Calculated properties

Crystal	Symmetry	Case	Theory	Remark	Result	experiment
PbFCl-type BaClF	-	-	hybrid DFT (HSE06)	-	elastic constant C33 61.2 GPa; elastic constant C44 19.6 GPa; elastic constant C66 21.8 GPa	C33 65.6 GPa (sound velocities), C44 20.4 GPa (sound velocities), C66 23.8 GPa (sound velocities)
La4FeSb2Se10	Pbcm	-	BLYP	in its own antiferromagnetic order	magnetic moment 0.00 μB/atom	-
Sr2ZnSn2OS6	P-421m	-	DFT-LDA	-	volume 23.3 Å³/atom	-
hexagonal Pr2O3	-	at the r2SCAN geometry	G0W0@HSE06	4f levels left out	computed band gap 6.10 eV	band gap 3.9 eV (single crystal, optical absorption edge)